Computed values

Compound & Space group & Case & Functional & Remark & Volume [Å³ per atom] & experiment \\
\hline
SnPTe3 & Pm & Pm order with 67% unlike pairs & PET-OMAD-S (machine-learned potential) & - & 29.1 & - \\
Ni$_2$PtAl$_3$ & P3m1, #156 & ε$_{biax}$ = +1% in the (10$\bar{1}$0) plane & r2SCAN & - & 13.5 & - \\
CrFe$_3$Te$_4$ & P$\bar{4}$3m, #215 & ε$_{biax}$ = -3% in the (001) plane & r2SCAN & doubtful & 24.4 & - \\
BaMgF$_4$ & Cmcm, #63 & uniaxially strained by +2% along [010] & MACE-MPA-0 (machine-learned potential) & - & 15.6 & unstrained BaMgF4 (Cmc21): volume 14.47 Å³/atom (150 K, diffraction) \\
Mg$_4$CuPdGe$_2$ & P$\bar{6}$m2, #187 & - & r2SCAN & - & 17.7 & - \\
CH8N4O4Se & P-1 & - & r2SCAN+D3(BJ) & - & 9.0 & - \\
ZrPdGe & P6$_3$mc, #186 & - & AM05 & - & 17.3 & - \\
CaIn$_2$Sb & P4/mmm, #123 & - & HISS & - & 27.2 & - \\
Ca2PdCuP2 & P-6m2 & +1% biaxial strain in the (0001) plane & OFR2 & - & 19.1 & - \\
NiCuF6 & R-3 & - & r2SCAN & doubtful & 10.8 & - \\
LiCd$_2$InTe$_4$ & I$\bar{4}$2m, #121 & - & PET-OMAD-S (machine-learned potential) & - & 33.3 & - \\
TiSn2Pt2Te10 & P3m1 & - & r2SCAN+rVV10 & - & 28.6 & - \\